{"compound": "monoclinic Pb4Se3Te", "space_group": "P2/c", "method": "DFT (PBEsol)", "cell volume per atom [Å³/atom]": 29.7}
{"compound": "rhombohedral Ca2MnI6", "space_group": "R-3", "method": "r2SCAN+rVV10", "cell volume per atom [Å³/atom]": 38.2}
{"compound": "In2Ga2Te3S", "space_group": "Cmcm", "method": "PET-OMAD-S (machine-learned potential)", "cell volume per atom [Å³/atom]": 27.2}
{"compound": "monoclinic Ba2PbZr3O9", "space_group": "C2", "system": "ε_biax = +3.6% in the (100) plane", "method": "r2SCAN meta-GGA", "cell volume per atom [Å³/atom]": 15.6}
{"compound": "Ba2SnO2Se2", "space_group": "P21/m", "method": "DFT (PBEsol)", "cell volume per atom [Å³/atom]": 23.9}
{"compound": "tetragonal CaPt2AlSn", "space_group": "P4/nmm", "method": "PET-MAD-S 1.6 (machine-learned potential)", "cell volume per atom [Å³/atom]": 20.6}
{"compound": "monoclinic CsH3Cd2S2O10", "space_group": "C2/m", "method": "DFT (PBEsol)", "cell volume per atom [Å³/atom]": 12.7}
{"compound": "rhombohedral As8Te3", "space_group": "R-3m", "system": "ε_biax = -4.5% in the (0001) plane", "method": "r2SCAN+D3(BJ)", "cell volume per atom [Å³/atom]": 23.8}
{"compound": "Y4AlIn3O12", "space_group": "P-1", "method": "DFT (PBEsol)", "cell volume per atom [Å³/atom]": 12.2}
{"compound": "Pt5Zn3", "space_group": "Cmmm", "method": "vdW-DF2", "cell volume per atom [Å³/atom]": 16.5}
{"compound": "monoclinic C5FeO5", "space_group": "C2/c", "system": "1 GPa", "lab value": "C5FeO5 (C2/c) at ambient pressure: volume 16.01 Å³/atom (diffraction)", "method": "r2SCAN+D3(BJ)", "cell volume per atom [Å³/atom]": 13.9}
{"compound": "monoclinic Sn4PbZnSe6", "space_group": "C2/m", "method": "r2SCAN meta-GGA", "cell volume per atom [Å³/atom]": 26.7}
{"compound": "tetragonal LuCuNiGe2", "space_group": "I-4m2", "method": "DFT (PBEsol)", "cell volume per atom [Å³/atom]": 15.5}
{"compound": "In5GaNAs5", "space_group": "Cm", "method": "DFT-LDA", "cell volume per atom [Å³/atom]": 24.5}
{"compound": "orthorhombic InSbSe3", "space_group": "Cmc21", "method": "SevenNet-l3i5+D3(BJ) (machine-learned potential)", "cell volume per atom [Å³/atom]": 26.3}
{"compound": "monoclinic Ge3Sn3Se5Te", "space_group": "C2/m", "method": "DFT (PBEsol)", "cell volume per atom [Å³/atom]": 24.8}
{"compound": "Sr4CuAg3Zn2", "space_group": "Cm", "system": "+1% biaxial strain in the (001) plane", "method": "DFT (PBEsol)", "cell volume per atom [Å³/atom]": 25.9}
{"compound": "V3WSi2C6", "space_group": "P3m1", "method": "MACE-MPA-0 (machine-learned potential)", "cell volume per atom [Å³/atom]": 11.4}
{"compound": "NaBeAs", "space_group": "P63/mmc", "system": "-2% biaxial strain in the (10-10) plane", "lab value": "unstrained NaBeAs (P63/mmc): volume 18.85 Å³/atom (diffraction)", "method": "r2SCAN meta-GGA", "cell volume per atom [Å³/atom]": 18.0}
{"compound": "half-Heusler MgPtSn", "method": "r2SCAN+rVV10", "cell volume per atom [Å³/atom]": 20.6}
{"compound": "rhombohedral V2GaC", "space_group": "R-3m", "method": "PET-MAD-S 1.6 (machine-learned potential)", "cell volume per atom [Å³/atom]": 11.9}
{"compound": "monoclinic Sn2BiTeSe3", "space_group": "C2", "method": "DFT (PBEsol)", "cell volume per atom [Å³/atom]": 29.4}
{"compound": "MnRhBi3", "space_group": "Cmmm", "method": "DFT (PBEsol)", "remark": "doubtful: it relaxed to a cell whose proportions differ from the given one's by over 8%", "cell volume per atom [Å³/atom]": 24.0}
{"compound": "rhombohedral COTe", "space_group": "R3m", "method": "r2SCAN+D3(BJ)", "cell volume per atom [Å³/atom]": 27.5}